With GFN1-xTB (tight binding), we obtain for ordered Si0.5Ge0.25Sn0.25 (Cm) (-0.5% uniaxial strain along [100]) a strain energy per atom of 0.085 meV per atom and a σ (uniaxial, tension positive) of -0.304 GPa.
With PET-OMat-S (machine-learned potential), we obtain for FeSi-type RuSi (at 3 GPa) (remark: without LO-TO splitting) a top zone-centre optical mode of 435 cm-1.
Calculations on cubic HfO2 with PBE0@PBE yield a calculated band gap of 6.41 eV. In experiments on HfO2 (monoclinic, P21/c), the band gap is 5.7 eV.
Calculations on BaCaLuAsO6 (P4/nmm) with hybrid DFT (HSE06) (remark: doubtful: it includes the strain energy of another functional's geometry) yield an E − E(F-43m ordering) of -15.58 meV per atom.
With DFT-PBE, we obtain for Sn3GeO8 (P2/m) an atomic volume of 11.9 Å^3/atom.
With HSE06@PBE, we obtain for Sr2HfZrO6 (P4/mmm) (at 5 GPa) a calculated band gap of 5.43 eV.
Calculations on TiPbO2S (P4/mmm) (at 2.5 GPa) with hybrid DFT (HSE06) yield a calculated band gap of 0.65 eV.
With PET-OMat-S (machine-learned potential), we obtain for half-Heusler MgCuSb (F-43m) an isotropic shear modulus μ (Hill approximation) of 36.02 GPa, a VRH Young's modulus of 91.57 GPa, an elastic modulus C11 of 103.6 GPa, an elastic modulus C12 of 48.24 GPa, an elastic modulus C44 of 42.95 GPa and an isotropic Poisson ratio (VRH) of 0.271.
Calculations on Ba2OCl2 (Cmmm) with DFT-PBE (remark: without LO-TO splitting) yield a top zone-centre optical mode of 371 cm-1.
With DFT-PBE, we obtain for Pr6MnPt7Cd16 (Fm-3m) a formation energy of -0.41 eV atom⁻¹.
With DFT (r2SCAN), we obtain for Li3GaAs2Mo2O14 (P-1) a calculated band gap of 3.34 eV.
Calculations on B2 RhAl (Pm-3m) with DFT-PBEsol yield a density ρ of 8.211 g/cc, an average distance from each atom to its closest neighbor of 2.574 angstrom, a lattice parameter a of 2.973 angstrom and an Al-site bond length averaged over the 8 nearest neighbours of 2.574 angstrom. When it is measured, the density is 8.1 g/cm³ (X-ray) and a = 2.99 Å (CsCl type).
Calculations on cubic perovskite SnPbO3 with DFT-PBEsol yield a lowest zone-center optical phonon frequency (negative if imaginary) of -114.5 cm-1 and a relative permittivity εr (electronic contribution, averaged over directions) of 6.260.
With DFT-PBE, we obtain for AuAsF4 (Cmmm) an electron effective mass of 0.71 m₀.
Calculations on trigonal Te (P3121) with CHGNet 0.3.0+D3(BJ) (machine-learned potential) (remark: without LO-TO splitting) yield a top zone-centre optical mode of 125 cm-1. As measured, Te (P3121) has a highest zone-centre phonon of 141 cm⁻¹ (Raman at room temperature).
With DFT-PBE, we obtain for AlCu (P-6m2) a density of electronic states g(E) within roughly 0.2 eV on either side of the Fermi level of 0.249 states/eV per atom, an average electron speed at the Fermi level of 8.407 10⁵ m/s, a ħω_p (directional average) of 6.383 eV, an ab-plane unscreened plasma frequency of 6.375 eV, an intraband plasma energy for polarisation parallel to the c axis of 6.399 eV and a direction-averaged ρλ of 12.36 10⁻¹⁶ Ω m².
With DFT-PBE, we obtain for a two-dimensional (2D) nanosheet of ReSSe a lowest zone-center optical phonon frequency (negative if imaginary) of 132.0 cm-1.
With PBE+D3(BJ), we obtain for MoNbSe2S2 (P3m1) (-1.5% uniaxial strain along [1-100]) an atomic volume of 19.0 Å^3/atom.
With PBE0@PBE, we obtain for ZrSi2O6 (C222) a calculated band gap of 7.54 eV.
With DFT-PBE, we obtain for InSc2N3 (Immm) a d_max from Sc to its first coordination shell of 2.296 angstrom.
With DFT-PBE, we obtain for a sheet of PtSe2 (+2.4% uniaxial strain in its plane, at right angles to a shortest lattice vector) a strain energy per atom of 4.531 meV per atom and a 2D uniaxial stress σ (positive in tension) of 1.577 N/m.
Calculations on Ge3Si11 (R3m) with GFN1-xTB (tight binding) yield a S-wave velocity of the polycrystalline material of 3.965 km/s and a Debye temperature (elastic) of 466.1 K.
With DFT-PBE, we obtain for BiSn (I-4m2) a density of electronic states g(E) within roughly 0.2 eV on either side of the Fermi level of 0.561 states/eV per atom and an average electron speed at the Fermi level of 10.29 10⁵ m/s.
With AM05, we obtain for Ga2Ni2ZrSr (Imm2) (at 0.5 GPa) a density of electronic states g(E) within roughly 0.2 eV on either side of the Fermi level of 0.735 states/eV per atom.